{"compound": "Ti3Co2NiSi3", "space_group": "Amm2", "system": "+2.25% biaxial strain in the (001) plane", "method": "PBE", "unit-cell edge length a [Å]": 3.787, "lattice parameter b [Å]": 10.68, "c-axis length [Å]": 5.975, "calculated density [g/cm^3]": 5.560, "average nearest-neighbor distance ⟨dNN⟩ [Å]": 2.417, "smallest first-neighbour distance of titanium [Å]": 2.578}
{"compound": "indium aluminum antimonide InAlSb₂", "space_group": "P4̄m2", "system": "+2% (110) biaxial strain", "method": "PBEsol", "unit-cell edge length a [Å]": 4.485, "c-axis length [Å]": 6.450, "calculated density [g/cm^3]": 4.935, "average nearest-neighbor distance ⟨dNN⟩ [Å]": 2.734, "smallest first-neighbour distance of indium [Å]": 2.823, "maximum distance from In to its first-shell neighbors [Å]": 2.823}
{"compound": "sodium copper niobium oxide Na₂CuNbO₄", "space_group": "P6̄m2", "system": "under 1.5 GPa pressure", "method": "PBE", "unit-cell edge length a [Å]": 3.481, "c-axis length [Å]": 10.27, "calculated density [g/cm^3]": 4.107, "average nearest-neighbor distance ⟨dNN⟩ [Å]": 2.026, "smallest first-neighbour distance of oxygen [Å]": 1.884, "maximum distance from O to its first-shell neighbors [Å]": 2.010}
{"compound": "hafnium niobium oxide HfNbO₄", "space_group": "Pmmn", "system": "+1.5% (001) biaxial strain", "method": "PBE", "unit-cell edge length a [Å]": 3.628, "lattice parameter b [Å]": 3.646, "c-axis length [Å]": 10.31, "calculated density [g/cm^3]": 8.169, "average nearest-neighbor distance ⟨dNN⟩ [Å]": 2.065, "smallest first-neighbour distance of oxygen [Å]": 2.054}
{"compound": "NiAl₂ intermetallic", "space_group": "P3̄m1", "method": "PBEsol", "unit-cell edge length a [Å]": 2.783, "c-axis length [Å]": 6.063, "calculated density [g/cm^3]": 4.600, "average nearest-neighbor distance ⟨dNN⟩ [Å]": 2.455}
{"compound": "tantalum niobium nitride TaNbN₂", "space_group": "P4/mmm", "method": "LDA", "unit-cell edge length a [Å]": 3.071, "c-axis length [Å]": 4.334, "calculated density [g/cm^3]": 12.26, "average nearest-neighbor distance ⟨dNN⟩ [Å]": 2.167}
{"compound": "tin lead iodide SnPbI₄", "space_group": "P2/m", "method": "rev-vdW-DF2", "unit-cell edge length a [Å]": 7.039, "lattice parameter b [Å]": 4.539, "c-axis length [Å]": 7.863, "calculated density [g/cm^3]": 5.509, "average nearest-neighbor distance ⟨dNN⟩ [Å]": 3.216, "lattice parameter β (conventional cell) [deg]": 90.01}
{"compound": "titanium molybdenum nickel silicide TiMoNi₂Si₄", "space_group": "P2/m", "method": "PBE", "unit-cell edge length a [Å]": 4.532, "lattice parameter b [Å]": 3.405, "c-axis length [Å]": 6.940, "calculated density [g/cm^3]": 5.791, "average nearest-neighbor distance ⟨dNN⟩ [Å]": 2.415, "lattice parameter β (conventional cell) [deg]": 90.33}
{"compound": "GePb2C2", "space_group": "R3m", "system": "at 6 GPa", "method": "rVV10", "unit-cell edge length a [Å]": 3.766, "c-axis length [Å]": 49.29, "calculated density [g/cm^3]": 8.408, "average nearest-neighbor distance ⟨dNN⟩ [Å]": 2.073, "smallest first-neighbour distance of germanium [Å]": 1.948, "maximum distance from Ge to its first-shell neighbors [Å]": 2.412}
{"compound": "indium gallium selenide InGa₃Se₄", "space_group": "P3m1", "method": "PBE+D3(BJ)", "unit-cell edge length a [Å]": 3.833, "c-axis length [Å]": 16.06, "calculated density [g/cm^3]": 5.200, "average nearest-neighbor distance ⟨dNN⟩ [Å]": 2.514, "smallest first-neighbour distance of gallium [Å]": 2.446, "maximum distance from Ga to its first-shell neighbors [Å]": 2.619}
{"compound": "iridium platinum silicide IrPtSi₂", "space_group": "P2₁/m", "method": "PBE", "unit-cell edge length a [Å]": 5.473, "lattice parameter b [Å]": 3.580, "c-axis length [Å]": 6.095, "calculated density [g/cm^3]": 12.34, "average nearest-neighbor distance ⟨dNN⟩ [Å]": 2.423, "lattice parameter β (conventional cell) [deg]": 90.65}
{"compound": "Al₄Sb₃P", "space_group": "P4̄3m", "system": "+2% uniaxial strain parallel to [111]", "method": "PBEsol", "unit-cell edge length a [Å]": 6.012, "calculated density [g/cm^3]": 3.855, "average nearest-neighbor distance ⟨dNN⟩ [Å]": 2.524, "smallest first-neighbour distance of aluminum [Å]": 2.444, "maximum distance from Al to its first-shell neighbors [Å]": 2.676, "strain averaged over the two transverse directions [%]": -0.430}
{"compound": "TiGeO₄", "space_group": "F4̄3m", "system": "under 4.5 GPa pressure", "method": "r²SCAN", "unit-cell edge length a [Å]": 8.057, "calculated density [g/cm^3]": 2.343, "smallest first-neighbour distance of titanium [Å]": 1.776, "maximum distance from Ti to its first-shell neighbors [Å]": 1.776, "(V − V0)/V0 [%]": -3.817}
{"compound": "magnesium manganese sulfide MgMn₄S₆", "space_group": "R3̄", "system": "-3.6% (0001) biaxial strain", "method": "PBEsol", "unit-cell edge length a [Å]": 5.671, "c-axis length [Å]": 17.04, "calculated density [g/cm^3]": 4.582, "average nearest-neighbor distance ⟨dNN⟩ [Å]": 2.329, "smallest first-neighbour distance of sulfur [Å]": 2.313, "maximum distance from S to its first-shell neighbors [Å]": 2.453}
{"compound": "SnSi₃C₂Ge₂", "space_group": "Cm", "system": "+2% uniaxial strain parallel to [100]", "method": "PBE", "unit-cell edge length a [Å]": 12.25, "lattice parameter b [Å]": 3.616, "c-axis length [Å]": 6.339, "calculated density [g/cm^3]": 4.460, "average nearest-neighbor distance ⟨dNN⟩ [Å]": 2.094, "smallest first-neighbour distance of silicon [Å]": 1.888}
{"compound": "γ-TaNO", "system": "+2.25% uniaxial strain parallel to [010]", "method": "PBEsol", "unit-cell edge length a [Å]": 12.92, "lattice parameter b [Å]": 3.953, "c-axis length [Å]": 6.673, "calculated density [g/cm^3]": 8.617, "average nearest-neighbor distance ⟨dNN⟩ [Å]": 1.957, "smallest first-neighbour distance of nitrogen [Å]": 1.917, "expt.": "TaNO (C2/m): a = 12.931, b = 3.874, c = 6.698 Å (powder X-ray diffraction, on the paper's own axes)"}
{"compound": "AgRb₂AsO₄", "space_group": "P2₁/m", "method": "PBEsol", "unit-cell edge length a [Å]": 5.889, "lattice parameter b [Å]": 5.936, "c-axis length [Å]": 8.049, "calculated density [g/cm^3]": 4.938, "average nearest-neighbor distance ⟨dNN⟩ [Å]": 2.071, "lattice parameter β (conventional cell) [deg]": 93.19}
{"compound": "Ta₃SbO₁₀", "space_group": "P4mm", "method": "PBEsol", "unit-cell edge length a [Å]": 5.276, "c-axis length [Å]": 9.420, "calculated density [g/cm^3]": 5.222, "average nearest-neighbor distance ⟨dNN⟩ [Å]": 1.904, "smallest first-neighbour distance of oxygen [Å]": 1.866, "maximum distance from O to its first-shell neighbors [Å]": 1.934}
{"compound": "Zn₂SSe", "space_group": "P4̄m2", "system": "+1.5% (001) biaxial strain", "method": "PBE", "unit-cell edge length a [Å]": 4.013, "c-axis length [Å]": 5.493, "calculated density [g/cm^3]": 4.538, "average nearest-neighbor distance ⟨dNN⟩ [Å]": 2.412, "smallest first-neighbour distance of selenium [Å]": 2.473, "maximum distance from Se to its first-shell neighbors [Å]": 2.473}
{"compound": "tin germanide SnGe", "space_group": "C2/m", "system": "+0.75% (001) biaxial strain", "method": "PBEsol", "unit-cell edge length a [Å]": 6.224, "lattice parameter b [Å]": 5.585, "c-axis length [Å]": 5.946, "calculated density [g/cm^3]": 6.975, "average nearest-neighbor distance ⟨dNN⟩ [Å]": 2.746, "smallest first-neighbour distance of tin [Å]": 2.860}
{"compound": "hafnium titanium oxide HfTi₃O₈", "space_group": "C222", "method": "PBEsol", "unit-cell edge length a [Å]": 5.400, "lattice parameter b [Å]": 9.844, "c-axis length [Å]": 5.407, "calculated density [g/cm^3]": 5.200, "average nearest-neighbor distance ⟨dNN⟩ [Å]": 1.937}
{"compound": "FePt2Ni4", "space_group": "R-3m", "method": "PBE", "unit-cell edge length a [Å]": 2.653, "c-axis length [Å]": 43.94, "calculated density [g/cm^3]": 12.66, "average nearest-neighbor distance ⟨dNN⟩ [Å]": 2.550}
{"compound": "sodium lithium niobium oxide NaLiNb₂O₆", "space_group": "R3", "system": "-0.8% uniaxial strain parallel to [0001]", "method": "r²SCAN", "unit-cell edge length a [Å]": 5.339, "c-axis length [Å]": 13.75, "calculated density [g/cm^3]": 4.574, "average nearest-neighbor distance ⟨dNN⟩ [Å]": 1.952, "smallest first-neighbour distance of sodium [Å]": 2.275, "maximum distance from Na to its first-shell neighbors [Å]": 2.480}
{"compound": "Zr6Mn7Ga8Ge8", "space_group": "I4/mmm", "method": "PBE", "unit-cell edge length a [Å]": 8.655, "c-axis length [Å]": 12.45}
{"compound": "MgCu2-type V₂Zr", "method": "PBEsol", "unit-cell edge length a [Å]": 7.254, "calculated density [g/cm^3]": 6.721, "average nearest-neighbor distance ⟨dNN⟩ [Å]": 2.712, "smallest first-neighbour distance of vanadium [Å]": 2.565, "maximum distance from V to its first-shell neighbors [Å]": 2.565, "expt.": "a = 7.439 Å (diffraction), density 6.4 g/cm³"}
{"compound": "ZrCrCo", "space_group": "Amm2", "method": "PBE", "unit-cell edge length a [Å]": 8.318, "lattice parameter b [Å]": 4.976, "c-axis length [Å]": 8.333}
{"compound": "Pt₂Sn₂S₇Se", "space_group": "P3m1", "system": "-2.25% (0001) biaxial strain", "method": "PBE+D3(BJ)", "unit-cell edge length a [Å]": 3.553, "c-axis length [Å]": 22.06, "calculated density [g/cm^3]": 6.411, "average nearest-neighbor distance ⟨dNN⟩ [Å]": 2.479, "smallest first-neighbour distance of tin [Å]": 2.551, "maximum distance from Sn to its first-shell neighbors [Å]": 2.654}
{"compound": "body-centered tetragonal zinc oxide", "system": "-1% uniaxial strain parallel to [001]", "method": "PBE", "unit-cell edge length a [Å]": 5.647, "c-axis length [Å]": 3.254, "calculated density [g/cm^3]": 5.209, "average nearest-neighbor distance ⟨dNN⟩ [Å]": 1.969, "smallest first-neighbour distance of zinc [Å]": 1.969, "maximum distance from Zn to its first-shell neighbors [Å]": 2.039, "expt.": "unstrained ZnO (zincite, P63mc): density 5.68 g/cm³ (from specific gravity)"}
{"compound": "GdAu₂Ga₂ intermetallic", "space_group": "P4/nmm", "method": "PBE+U", "unit-cell edge length a [Å]": 4.320, "c-axis length [Å]": 10.92}
{"compound": "silver telluride AgTe", "space_group": "Pnma", "method": "PBE", "unit-cell edge length a [Å]": 20.10, "lattice parameter b [Å]": 8.996, "c-axis length [Å]": 4.840, "calculated density [g/cm^3]": 7.149, "average nearest-neighbor distance ⟨dNN⟩ [Å]": 2.813, "expt.": "a = 20.1, b = 8.882, c = 4.614 Å (diffraction, on the paper's own axes), density 7.51 g/cm³ (empressite, 298 K, specific gravity)"}
{"compound": "titanium tin sulfide TiSnS₄", "space_group": "P3m1", "system": "+1% (0001) biaxial strain", "method": "PBE+D3(BJ)", "unit-cell edge length a [Å]": 3.565, "c-axis length [Å]": 11.41, "calculated density [g/cm^3]": 3.898, "average nearest-neighbor distance ⟨dNN⟩ [Å]": 2.505, "smallest first-neighbour distance of tin [Å]": 2.554, "maximum distance from Sn to its first-shell neighbors [Å]": 2.556}
{"compound": "InN", "space_group": "F-43m", "system": "-2% uniaxial strain along [111]", "method": "PBE", "unit-cell edge length a [Å]": 5.022, "calculated density [g/cm^3]": 6.759, "average nearest-neighbor distance ⟨dNN⟩ [Å]": 2.166, "smallest first-neighbour distance of indium [Å]": 2.166, "maximum distance from In to its first-shell neighbors [Å]": 2.178, "strain averaged over the two transverse directions [%]": 0.494, "expt.": "unstrained InN (cubic, F-43m): a = 4.98 Å (300 K), density 6.97 g/cm³ (X-ray)"}